hexagonal La3IrPd2Sn3 (10-10) (P-62m, No. 189), 13.1 Å thin film by DFT (PBEsol) → DOS within ~0.2 eV of EF 0.529 states/eV per atom
tetragonal LaY5Al4 (101) (P4/mmm, No. 123), 10.5 Å thin film by r2SCAN meta-GGA → calculated VBM–CBM gap 0.00 eV
CsClF2 (Pnnm) by HSE06 hybrid DFT → volume per atom 28.1 Å3/atom
orthorhombic CdTe (110) (Pbca, No. 61), 9.0 Å thin film by HSE06 hybrid DFT → ionization potential (IP) 6.03 eV; vs expt.: CdTe (F-43m): ionisation energy = 5.78 eV ((110) face)
orthorhombic Ba2Pd3Ga4Sn (C222, No. 21) by HSE06 hybrid DFT → DOS within ~0.4 eV of EF 0.454 states/eV per atom
Ba2AuSi (R3m), neutral Si-on-Au antisite, 28-atom cell, from the pure elements by PET-MAD-S 1.6 (machine-learned potential) → E_form 0.83 eV
cubic MgPt7 (Fm-3m, No. 225), Pt-site Fe (Fe_Pt) (next to 12 Pt), doped with 14.3% iron by HSE06 hybrid DFT → DOS within ~0.4 eV of EF 0.445 states/eV per atom, degree of spin polarisation around EF 18.27 %, net μ_spin per cell 5.737 μB, maximum atom-resolved spin moment 3.845 μB
monoclinic Sb3AsS6 (P21/m, No. 11), S-site Br (Br_S) (site 3 of 6), substitution level 1/24 by r²SCAN+D3(BJ) → calculated largest gap near EF 0.517 eV, calculated HOMO-LUMO energy gap ΔEHL 0.000 eV
tetragonal Cr8N (P42/mnm, No. 136), neutral N-on-Cr antisite (N_Cr) (8-fold site), 36-atom simulation cell by r²SCAN+rVV10 (remark: doubtful) → degree of spin polarisation around EF -1.76 %, net μ_spin per cell 3.407 μB, maximum atom-resolved spin moment 2.106 μB
orthorhombic PdNi3B2 (Fmm2, No. 42) by DFT (PBEsol) → lowest zone-center optical phonon frequency (negative if imaginary) 37.37 cm^-1
monoclinic Bi4SnSiO10 (Cm, No. 8) by HSE06 hybrid DFT → calculated VBM–CBM gap 3.66 eV
DyTi2Ga4 (I4/mmm) by PET-OMat-S (machine-learned potential) → E_form -0.54 eV/atom
Cu2ZnO4 (R3m) by r2SCAN meta-GGA → DOS within ~0.4 eV of EF 0.648 states/eV per atom
Ga2AlInTeSeS2 (Cm) by HSE06+D3(BJ) (remark: doubtful: it includes the strain energy of another functional's geometry) → excess enthalpy over a mechanical mixture of P3m1 Ga2AlInSe2S2 and P3m1 Ga2AlInTe2S2 2.315 meV per atom
orthorhombic ZnVAlO4 (Imma, No. 74), vanadium-site Ti (Ti_V), substitution level 1/4 by HSEsol → net μ_spin per cell 7 μB, maximum atom-resolved spin moment 1.831 μB
Pb5SnS4Se2 (P-3m1) by r2SCAN meta-GGA → a 4.254 angstrom, unit-cell edge length c 20.85 angstrom, crystallographic density Dx 7.324 g cm⁻³, avg. NN distance rNN 2.997 angstrom, smallest interatomic separation 2.937 angstrom